compound & symmetry & method & computed band gap [eV] & measured \\
\hline
TiV2Ru5Ge2 & R-3m & r²SCAN & 0.00 & - \\
AsClLi$_{4}$ & I4$_{1}$/a & HSE06 & 2.76 & - \\
CdCs$_{2}$O$_{7}$P$_{2}$ & Pnma & HSE06 & 5.24 & - \\
pyrochlore scandium pyrogermanate & - & HSE06 & 5.60 & - \\
O$_{4}$SnZr & Cmmm & r²SCAN & 2.84 & - \\
ordered Hf$_{0.5}$Ti$_{0.5}$O$_{2}$ & Cmm2 & HSE06 & 4.26 & Hf0.5Ti0.5O2 (orthorhombic, Pbcn): optical gap 3.42 eV (nanostructure, nanocrystalline sputtered film, allowed indirect transition, optical transmission) \\
BiBr$_{4}$O$_{4}$Y$_{3}$ & Pmm2 & HSE06 & 4.80 & - \\
scheelite-type sodium pertechnetate & I4$_{1}$/a & HSE06 & 4.21 & - \\
Al$_{2}$Au$_{2}$C$_{3}$V$_{6}$ & P-3m1 & r²SCAN & 0.00 & - \\
Bi$_{2}$S$_{5}$Sr$_{2}$ & P-3m1 & DD-RSH-CAM with spin-orbit coupling & 1.42 & - \\
CdLa$_{4}$Ni$_{2}$Sn & Pmc2$_{1}$ & r²SCAN & 0.00 & - \\
Cu3PaS4 & P-43m & HSE06 & 1.52 & - \\
beta-lead fluoride & - & r²SCAN & 4.93 & band gap 5.0 eV (cubic) \\
B$_{2}$SiW$_{5}$ & I4/mcm & r²SCAN & 0.00 & band gap 0 eV (Mo5SiB2 type (T2), a metal, no gap) \\
Ba$_{3}$O$_{5}$Ti & I4/mcm & r²SCAN & 3.18 & - \\
CuAlGeSe4 & I-4 & HSE06 & 1.45 & CuAlGeSe4 (tetragonal): band gap 2.34 eV \\
F$_{8}$HgPb$_{3}$ & Pm-3m & r²SCAN & 3.55 & - \\
Al$_{3}$LiO$_{9}$Ti$_{2}$ & C2/m & r²SCAN & 2.70 & - \\
normal spinel lithium tetrachlorozincate & - & HSE06 & 5.82 & - \\
GeO$_{4}$Rb$_{4}$ & C2/c & HSE06 & 4.13 & - \\
Ba$_{2}$N$_{2}$Zn & I4/mmm & HSE06 & 1.24 & - \\
LiNOTi & Pmmn & r²SCAN+rVV10 & 1.39 & - \\
CdNa$_{2}$S$_{2}$ & Ibam & HSE06 & 2.73 & - \\
BrSeTl$_{3}$ & Cmcm & HSE06 & 0.53 & - \\
Ca2AlF7 & C2/m & HSE06 & 9.02 & - \\
N$_{2}$SeTh$_{2}$ & P-3m1 & HSE06 & 2.34 & - \\
AgSnF7 & P-1 & HSE06 & 3.06 & - \\
BeK$_{2}$O$_{2}$ & P2$_{1}$/c & evGW0 & 6.28 & - \\
Cu$_{4}$Se$_{4}$Ti & P-43m & HSE06 & 2.13 & smallest direct gap 1.35 eV (cubic, Cu-disordered, powder, UV-Vis spectrophotometry) \\
vacancy-ordered double perovskite cesium zirconium iodide & - & HSE06 & 2.61 & - \\
BiNbRu & I4mm & HSE06 & 0.00 & - \\
strontium hydride iodide & P4/nmm & HSE06 & 4.05 & - \\